DFT results

| Formula | Symmetry | Case | Method | Remark | Result | measured |
|---|---|---|---|---|---|---|
| Zr₂Al | Amm2 | - | PBEsol | - | volume 20.5 Å³ per atom | - |
| Fe3Ga | Immm | +2% uniaxial strain along [010], other dimensions held | PBEsol+SOC | - | calculated band gap 0.00 eV | - |
| Mo₂WSi₆ | C222 | - | PET-MAD-S 1.6 (machine-learned potential) | - | bulk modulus 187 GPa | - |
| indium(III) antimonide-I | - | - | PBEsol | - | calculated band gap 0.00 eV | band gap = 0.17 eV (ZnS type, 298 K) |
| Mg4CdZnO6 | P-3m1 | - | mBJ | - | reflectance at 589 nm 7.098 %; refractive index at 589 nm 1.726; extinction coefficient at 589 nm 0.000; refractive index at 193 nm 1.891; extinction coefficient at 193 nm 0.332 | - |
| LaYRu₂Co₂B₄ | C222 | uniaxial [100] strain of +1.5% | PBEsol | without LO-TO splitting | top optical phonon 717 cm⁻¹ | - |
| Ba₃Sr₃O₂S₄ | Cm | - | r2SCAN | doubtful | mean electron mass 0.48 electron masses | - |
| Cs2AlF5 | P4/mmm | - | HSE06 | - | lattice constant a 6.635 Å; lattice constant c 3.857 Å; density 3.793 g/cm³; mean distance to the nearest neighbour 2.133 Å | - |
| Cd2MgZn3S2Se4 | P1 | - | PBEsol | doubtful | mean electronic relative permittivity 6.585; long-wavelength refractive index (mean over directions) 2.566 | - |
| AuInS₂ | R3̄m | uniaxial [0001] strain of -1% | ωB97X | - | calculated smallest direct gap 6.643 eV | - |
| RbScTe₂ | P6₃/mmc | - | LDA | - | elastic constant C13 24.09 GPa; elastic constant C33 66.71 GPa; elastic constant C44 24.79 GPa; Poisson's ratio (Hill average) 0.260; longitudinal speed of sound in a polycrystal 3.566 km/s; transverse speed of sound in a polycrystal 2.032 km/s | - |
| Ca₃Hg₂P₄ | C2/m | - | PBEsol | without LO-TO splitting | top optical phonon 402 cm⁻¹ | - |
| SnGeSi₂O₈ | P2/m | - | PET-OMAD-S (machine-learned potential) | - | shear modulus (Hill average) 142.4 GPa; Young's modulus (Hill average) 358.2 GPa; Poisson's ratio (Hill average) 0.257; longitudinal speed of sound in a polycrystal 8.814 km/s; transverse speed of sound in a polycrystal 5.038 km/s; elastic Debye temperature 793.7 K | - |
| NbMo₂Al₉ | Fmmm | - | r2SCAN | - | volume 15.2 Å³ per atom | - |
| Cu₂HgSnS₄ | I4̄2m | uniaxial [110] strain of +2% | PET-OMat-S (machine-learned potential) | - | energy relative to the unstrained cell 1.655 meV/atom; uniaxial stress, positive in tension 1.230 GPa | - |
| Sr3GeO | Imma | - | revPBE0 | - | volume 26.2 Å³ per atom | Sr3GeO (Pnma): volume = 25.73 Å³/atom (diffraction) |
| Cs2SrF4 | I4/mmm | at 2 GPa | PBEsol | without LO-TO splitting | top optical phonon 404 cm⁻¹ | - |
| Ba₂InPO₆ | Fm3̄m | under biaxial strain of +1.5% in the (001) plane | HSE06 | - | calculated smallest direct gap 2.088 eV; energy relative to the unstrained cell 4.577 meV/atom; mean in-plane stress, positive in tension 3.878 GPa | - |
| cubic perovskite BaMoO₃ | - | - | LDA (VWN) | - | density of states within about 0.2 eV of the Fermi level 0.379 states/eV per atom | - |
| ScSe | P63/mmc | - | r2SCAN | - | volume 20.7 Å³ per atom | ScSe (Fm-3m): volume = 20.09 Å³/atom (diffraction) |
| Li₂CdCl₂Br₂ | Cmmm | - | HSE06 | - | lowest optical phonon at the zone centre (negative if imaginary) -52.77 cm⁻¹ | - |
| ZnSiSO₂ | Pmc2₁ | P = 4 GPa | r2SCAN+rVV10 | - | lowest optical phonon at the zone centre (negative if imaginary) 85.74 cm⁻¹ | - |
| Ba₂Nb₂O₇ | C2/m | P = 4 GPa | PBEsol | - | lowest optical phonon at the zone centre (negative if imaginary) -65.33 cm⁻¹ | - |
| Pb4Sn2S2Te3Se | C2 | - | r2SCAN | doubtful: the cell and its end members may not have kept one structure | energy of mixing from Pb2SnSSe2 and Pb2SnSTe2 in the Imm2 structure 6.638 meV/atom | - |
| CaMg₅Se₆ | C2/m | P = 4 GPa | r2SCAN | - | lowest optical phonon at the zone centre (negative if imaginary) 107.5 cm⁻¹; mean electronic relative permittivity 5.721; long-wavelength refractive index (mean over directions) 2.392 | - |
| AuCuIn₂Te₄ | I4̄ | - | HSE06 | - | calculated band gap 0.58 eV | - |
| InB4NAs4 | R3m | - | r2SCAN | - | lowest optical phonon at the zone centre (negative if imaginary) 66.60 cm⁻¹ | - |
| aluminium nitride (AlN) | R3m | - | r2SCAN | - | lowest optical phonon at the zone centre (negative if imaginary) 145.0 cm⁻¹; mean lattice thermal conductivity at 300 K 230.6 W/(m K); lattice thermal conductivity across the c axis at 300 K 254.0 W/(m K); mean lattice thermal conductivity at 300 K with a single isotope of each element 230.8 W/(m K) | AlN (2H, P63mc): thermal conductivity = 285 W/(m K); AlN (P63mc): thermal conductivity = 250 W/(m K) (ceramic) |
| ZrTiAs | I4/mmm | - | HSE06 | - | volume 17.5 Å³ per atom | - |
| Ba₄SrAu₂S₈ | I4/mmm | - | LDA | doubtful: it includes the strain energy of another functional's geometry | energy of formation -1.52 eV per atom | - |
| Sc₂AuIn | P4/mmm | P = 2 GPa | SCAN | - | volume 20.2 Å³ per atom | - |
| TiTeSe₂S₂ | P1̄ | under biaxial strain of +3.6% in the (100) plane | r2SCAN+D3(BJ) | - | calculated band gap 0.35 eV | - |